As measured, C14H12N2O4 (P-1) has a volume of 9.71 Å³/atom (173 K, diffraction). r²SCAN+D3(BJ) predicts that triclinic C$_{14}$H$_{12}$N$_2$O$_4$ [P-1, triclinic] has a volume of 9.2 Å³/atom.

DFT-r2SCAN gives tetragonal Mn$_5$B$_3$ [I4/mcm, tetragonal] a volume of 9.1 Å³/atom.